DFT results

* Y4AsP2Se [P2/m], +0.75% biaxial strain in the (001) plane: r2SCAN density of states within about 0.2 eV of the Fermi energy 0.210 states/eV per atom, strain energy Es 1.367 meV per atom, mean in-plane stress σ∥ (positive = tensile) 1.226 GPa
* GeSiC2 [No. 160], at 20 GPa: LDA cell volume per atom 10.4 Å^3/atom
* Cu2CdSiS4 [Pmn21], at 10 GPa: HSE06 computed E_gap 2.72 eV [observed: Cu2CdSiS4 (orthorhombic, Pmn21) at ambient pressure: band gap = 2.45 eV]
* ZnCo2V [No. 123], +4.5% shear strain between [110] and [001]: HSE06 lowest optical phonon frequency at Γ (imaginary shown as negative) 172.8 cm^-1
* Cd3MgS2Te2 [No. 8]: PET-MAD-S 1.6+D3(BJ) (machine-learned potential) cell volume per atom 28.7 Å^3/atom
* Y4SeS5 [No. 8]: HSE06 (remark: doubtful: it includes the strain energy of another functional's geometry) E_mix (ref. Y2Se3 and Y2S3, both C2/m) -1.911 meV per atom
* zinc-blende GaSb [F-43m], +2% biaxial strain in the (001) plane, other dimensions held: PBEsol lowest optical phonon frequency at Γ (imaginary shown as negative) 208.1 cm^-1
* SnZr2 [No. 140]: PET-MAD-S 1.6 (machine-learned potential) cell volume per atom 23.0 Å^3/atom
* Ca2AlGeP [P21/m]: r²SCAN0 computed minimum vertical band gap 1.304 eV
* AlB2-type chromium diboride [No. 191]: r²SCAN+SOC density of states within about 0.2 eV of the Fermi energy 0.400 states/eV per atom, maximum local spin moment 2.163 μ_B, highest atom-resolved orbital moment mL in absolute value 0.010 μ_B [observed: ordered moment = 0.5 μB (hexagonal C32 (AlB2-type), single crystal, for Cr, neutron scattering)]
* Pd7Te [No. 225]: PBEsol VRH Poisson's ratio 0.406, longitudinal sound velocity vl (polycrystalline) 4.444 km s⁻¹, isotropic aggregate VS 1.772 km s⁻¹, θD from the mean sound velocity 240.9 K
* InTi3N2 [No. 194]: r2SCAN cell volume per atom 12.7 Å^3/atom
* Sb4GaPAs4 [No. 160], on the lattice of In4GaPAs4: PET-MAD-S 1.6 (machine-learned potential) (remark: without LO-TO splitting) top zone-centre optical mode 219 cm^-1
* Zn5MgS2Se4 [No. 8], -1.5% uniaxial strain along [001], other dimensions held: r2SCAN strain energy Es 1.969 meV per atom, tension-positive uniaxial stress -1.912 GPa
* BaNi3Ag2 [P6/mmm], on the lattice of BaPt3Ag2: WC net magnetic moment μ 0.10 μB per atom
* Ca2SeTe [P-6m2]: PBEsol heat of formation -1.65 eV per atom